Within r²SCAN, zinc-blende AlAs [F-43m] (-3.6% uniaxial strain along [110]) is found to have a volume of 22.4 Å³/atom. Measurements on unstrained AlAs (F-43m) find a volume of 22.67 Å³/atom (diffraction).
211 MAX phase Nb₂AlC (+1.2% uniaxial strain along [0001]) was studied in PBE, where its theoretical band-gap energy equals 0.00 eV. In experiments on unstrained Nb2AlC (P63/mmc), the band gap is 0 eV (a metal, no gap).
Within LDA, C40 CrSi₂ is found to have a theoretical band-gap energy of 0.31 eV. Measurements on it find a band gap of 0.3 eV (approximate).
Within PET-OMAD-S (machine-learned potential), hexagonal AgCuAl₂ [P6̄m2, hexagonal] is found to have a single-crystal elastic constant C44 of 29.88 GPa, a Hill-averaged Poisson ratio of 0.359, a longitudinal wave velocity of the polycrystalline aggregate of 4.835 km s⁻¹, a transverse acoustic velocity v_T in polycrystalline form of 2.269 km s⁻¹ and a Θ_D (elastic) of 310.1 K.
Within PBEsol, rhombohedral TaMoN [R3m, rhombohedral] is found to have a direction-averaged ρλ of 9.196 10⁻¹⁶ Ω m², a basal-plane ρλ of 9.222 10⁻¹⁶ Ω m², a bulk resistivity × MFP, c direction of 9.143 10⁻¹⁶ Ω m², a Hill-averaged Poisson ratio of 0.373, a longitudinal wave velocity of the polycrystalline aggregate of 5.660 km s⁻¹ and a transverse acoustic velocity v_T in polycrystalline form of 2.547 km s⁻¹.
Within WC, fcc Pd (+2.25% biaxial strain in the (001) plane) is found to have a basal-plane ρλ of 4.137 10⁻¹⁶ Ω m², a bulk resistivity × MFP, c direction of 4.177 10⁻¹⁶ Ω m², an E_strained − E_unstrained of 5.864 meV per atom and an average in-plane stress (tensile positive) of 2.520 GPa.
Within PBE, B1 SrS (+1.2% biaxial strain in the (001) plane) is found to have a hole conductivity effective mass (directional harmonic mean) of 0.531 m_0.
L10 TiGa was studied in LDA, where its volume equals 14.6 Å³/atom.
tetragonal Hf₂TaWN₂ [P4mm, tetragonal] was studied in PBEsol, where its electronic density of states near the Fermi level (within about 0.2 eV) equals 0.827 states/eV per atom, its shear modulus (VRH average) equals 64.93 GPa, its aggregate Young's modulus Y (VRH) equals 173.3 GPa, its single-crystal elastic constant C11 equals 351.4 GPa, its single-crystal elastic constant C12 equals 224.3 GPa and its single-crystal elastic constant C13 equals 126.5 GPa.
Within PBEsol, CuAu-I ordered InGaAs2 [P-4m2] is found to have a single-crystal elastic constant C44 of 42.22 GPa, a Hill-averaged Poisson ratio of 0.275, an empirical Vickers hardness estimate of 4.890 GPa, a longitudinal wave velocity of the polycrystalline aggregate of 4.370 km s⁻¹, a transverse acoustic velocity v_T in polycrystalline form of 2.434 km s⁻¹ and a Θ_D (elastic) of 274.5 K.
Within r²SCAN, vacancy-ordered double perovskite Rb₂SnCl₆ (at 2 GPa) is found to have a theoretical smallest direct gap of 2.912 eV. In the lab, Rb2SnCl6 (Fm-3m) at ambient pressure shows an optical gap of 4.42 eV (powder, diffuse reflectance).
tetragonal WSiC₂ [P4̄m2, tetragonal] was studied in PBEsol, where its formation energy per atom equals 0.31 eV atom⁻¹.